formula & space group & system & theory & result & experimental value \\
\hline
aluminum orthotantalate & C2/c, No. 15 & - & DFT-PBEsol & calculated density 8.008 g/cm3; mean nearest-neighbor separation 1.846 Å; a 6.346 Å; unit-cell edge length b 10.01 Å; unit-cell parameter c 4.708 Å; β (conventional cell) 131.1 deg & AlTaO4 (alumotantite, Pbcn): density = 7.47 g/cm³ \\
BaNi2P2O8 & R-3, No. 148 & +0.5% biaxial strain in the (10-10) plane & SevenNet-0 (machine-learned potential) & mean atomic volume 12.6 Å^3/atom & unstrained BaNi2P2O8 (R-3): volume = 11.98 Å³/atom (173 K, diffraction) \\